DFT results

When rhombohedral Zr3Sn3N8 [R-3m] is calculated with DFT (PBE), the calculated energy band gap is 0.0 eV.
Measurements on SnSSe (alloy, P-3m1) find a band gap of 1.59 eV (nanostructure, diffuse reflectance). We ran HSE06@PBE on a two-dimensional structure of monoclinic SnSSe [Pm] (1 layer) and found that its calculated energy band gap is 1.5 eV.
When bulk RbAuI3 (distorted double perovskite, monoclinic, C2/m) is measured, the band gap is 1.11 eV (powder absorption spectroscopy). When a (100)-oriented monoclinic RbAuI3 surface [C2/m] (11.7 Å film) is calculated with HSE06@PBE, the calculated energy band gap is 1.2 eV.
When a two-dimensional structure of monoclinic Bi2Sb2Se3Te3 [Cm] (1 layer) is calculated with PBE+D3(BJ), the calculated energy band gap is 0.8 eV.